| compound | space group | system | theory | remark | result | measured |
|---|---|---|---|---|---|---|
| HgGaSbTe | No. 160 | selenium replacing tellurium (Se_Te), 6.25% Se | r²SCAN | - | lattice constant a 4.445 Å; lattice constant c 22.28 Å; mean distance from the doped site to its 4 nearest neighbours 2.678 Å; change in volume per atom -0.493 % | - |
| Ca2Sb2O2Se3 | No. 12 | - | GGA-PBEsol | - | median energy of the optical transitions 2.328 eV | - |
| Na2PtS2 | No. 71 | (010) facet, 9.9 Å film | GGA-PBEsol | - | surface energy 0.5 J/m2 | - |
| CoTcCl6 | No. 162 | neutral interstitial hydrogen atom (H_i), 24-atom cell | r²SCAN+rVV10 | - | largest shift of a host atom 0.311 Å | - |
| Y3AlN | No. 221 | - | HSEsol | - | density of states within about 0.4 eV of the Fermi level 0.334 states/eV per atom | - |
| In2GaSb3 | No. 44 | (010) facet, 20.3 Å film | r²SCAN | - | ionization energy 4.6 eV | - |
| BaS3 | No. 41 | - | HSE | - | volume 29 Å³/atom | BaS3 (P21212): volume = 24.16 Å³/atom (diffraction) |
| Rh2CuAl8 | No. 12 | (010) facet, 20.4 Å film | LDA | doubtful: it includes the strain energy of another functional's geometry | surface energy 1.3 J/m2 | - |
| WC-type HfS | No. 187 | - | r²SCAN+SOC | - | density of states within about 0.4 eV of the Fermi level 0.093 states/eV per atom | - |
| CoNiSi | No. 62 | - | HSE03 | - | density of states within about 0.4 eV of the Fermi level 0.591 states/eV per atom | - |
| Hf5Zn2Al | No. 69 | - | r²SCAN | - | computed band gap 0.0 eV | - |
| RuCu4Al10 | No. 139 | tin replacing aluminum (Sn_Al) (site 1 of 3), 1 in 20 | r²SCAN | - | substitution energy 0.6 eV | - |